DFT-PBEsol gives HfRu₂IrO₈ (P2/m) a volume of 10.9 Å³ per atom. DFT-PBEsol gives rock-salt SnS (Fm-3m) a volume of 23.6 Å³ per atom. In experiments on it, the volume is 24.39 Å³/atom (diffraction). PBE+D3(BJ) gives AuInSe₂ (P3m1) a volume of 28.0 Å³ per atom. MACE-MPA-0 (machine-learned potential) gives KInSn₂O₆ (P4/mmm) a volume of 13.5 Å³ per atom. DFT-PBEsol predicts that CuBSi (P63/mmc) has a volume of 11.6 Å³ per atom. SevenNet-0 (machine-learned potential) predicts that K2NiF4-type strontium orthotitanate has a volume of 14.0 Å³ per atom. In the lab, it shows a volume of 13.58 Å³/atom (diffraction). optB86b-vdW gives InGaAl₂N₄ (I4̄) a volume of 11.9 Å³ per atom. PET-OMat-S (machine-learned potential) predicts that hexagonal iron selenide (-1.5% isotropic strain within the (0001) plane) has a volume of 16.6 Å³ per atom. In the lab, unstrained FeSe (P63/mmc) shows a volume of 17.02 Å³/atom (diffraction). PET-OMat-S (machine-learned potential) predicts that Ba₁₀As₅ClBr₄ (R3̄m) has a volume of 39.5 Å³ per atom. PET-OMat-S (machine-learned potential) gives ordered Sn₀.₂₅Ge₀.₁₂₅Si₀.₆₂₅ (Cm) (+2.4% uniaxial strain parallel to [001]) a volume of 24.5 Å³ per atom. DFT-PBEsol predicts that ZrGeSi₂O₈ (C2) (ordering with C2 symmetry, 50% of pairs unlike) has a volume of 17.1 Å³ per atom. PBE+D3(BJ) gives VSnSe4 (P3m1) (-1% biaxial strain in the (0001) plane) a volume of 22.4 Å³ per atom. DFT-r2SCAN predicts that Ga₂BAs₃ (P3m1) has a volume of 19.7 Å³ per atom. EAM (force field) predicts that CoPd (R3̄m) has a volume of 13.2 Å³ per atom. rev-vdW-DF2 predicts that Sc₂Ge₂Te₅ (P3̄m1) has a volume of 28.5 Å³ per atom. DFT (LDA) gives copper gallium sulfide (P4/mmm) (-1.6% uniaxial strain parallel to [001]) a volume of 14.8 Å³ per atom. Experimentally, unstrained CuGaS2 (I-42d) has a volume of 18.75 Å³/atom (diffraction). DFT-PBE predicts that SnZn₃Te₄ (P4/mmm) has a volume of 26.3 Å³ per atom. r2SCAN+rVV10 predicts that Sn₂Ge₂SeSTe₂ (Pm) (-1.5% isotropic strain within the (001) plane) has a volume of 26.9 Å³ per atom. DFT-PBE predicts that Ca₃FeBSi₂ (C2/m) has a volume of 19.9 Å³ per atom. DFT-PBEsol gives nickel selenide (Fm3̄m) a volume of 14.7 Å³ per atom. In experiments on NiSe (P63/mmc), the volume is 15.51 Å³/atom (diffraction). MACE-MPA-0 (machine-learned potential) predicts that Ru₂N (R3̄m) has a volume of 11.2 Å³ per atom. DFT-PBEsol gives Zr₂N₂O (I4/mmm) (4.5 GPa) a volume of 17.1 Å³ per atom. DFT-PBEsol gives Mg₃PAs (Cmme) a volume of 22.4 Å³ per atom. DFT-PBE gives stishovite (silica) (9 GPa) a volume of 7.8 Å³ per atom. In experiments on SiO2 (P42/mnm) at ambient pressure, the volume is 7.77 Å³/atom (300 K, diffraction).